First-principles data

PoTeSe (P3m1) was studied in rev-vdW-DF2, where its E_f equals -0.1 eV/atom.
Within r2SCAN, SrNiF6 (R-3) is found to have a V/N of 12 Å³ per atom. As measured, SrNiF6 (R-3m) has a volume of 12.02 Å³/atom (diffraction).
Within r2SCAN, Cr2Ge (P-62m) is found to have a largest local moment of 3.32 Bohr magnetons, a net magnetization of 0.04 T, a magnitude of the spin polarization at the Fermi level of 36 % and a FM stabilisation energy against the most favourable competing order of -229.8 meV per magnetic atom.
Within r2SCANh, niobium(IV) oxide (I4/mmm) is found to have a V/N of 13 Å³ per atom. In the lab, NbO2 (I41/a) shows a volume of 11.72 Å³/atom (diffraction).
Within r2SCAN, V9InSn2 (Cmcm) is found to have a shear modulus of 62 GPa and a Young's modulus of 160 GPa.
Within PBEsol, MnMoN (Pmn21) is found to have a shear modulus of 117 GPa and a Young's modulus of 303 GPa.
ThTi6N2 (P-421m) was studied in r2SCAN, where its mass per unit volume equals 6.39 g/cc, its cohesive energy equals 5.79 eV/atom and its density of states at the Fermi level equals 0.634 per eV per atom.
Within r2SCAN, Sr3Al5P (Amm2) is found to have a mass per unit volume of 2.99 g/cc, an energy above the lowest-energy combination of other phases of 65 meV per atom, a cohesive energy of 3.45 eV/atom and a density of states at the Fermi level of 0.33 per eV per atom.
Within r2SCAN+rVV10, Bi2GeSe5 (P21/c) is found to have a V/N of 30 Å³ per atom.
WSbO5 (C2/c) was studied in r2SCAN+rVV10, where its mass per unit volume equals 7.24 g/cc, its energy above the lowest-energy combination of other phases equals 52 meV per atom and its cohesive energy equals 5.59 eV/atom.
HfSnSe3 (R3m) was studied in rev-vdW-DF2, where its V/N equals 27 Å³ per atom.
Within PBEsol, the (112) surface of V2Fe4BeSi (P4/mmm) (no spin) is found to have a WF of 4.8 eV.
vanadium(II) oxide (P42/mmc) was studied in r2SCAN+U, where its largest local moment equals 1.80 Bohr magnetons, its net magnetization equals 0.00 T and its FM stabilisation energy against the most favourable competing order equals -124.1 meV per magnetic atom.
Within r2SCAN, W2Mo2Mn3 (P6/mmm) is found to have an E_f of 0.1 eV/atom.
CoAuS2 (R-3m) was studied in r2SCAN, where its mass per unit volume equals 7.89 g/cc, its energy above the lowest-energy combination of other phases equals -76 meV per atom and its cohesive energy equals 3.96 eV/atom.
the LaMoN3(100) surface (P4mm) was studied in r2SCAN, where its ionization energy equals 5.0 eV.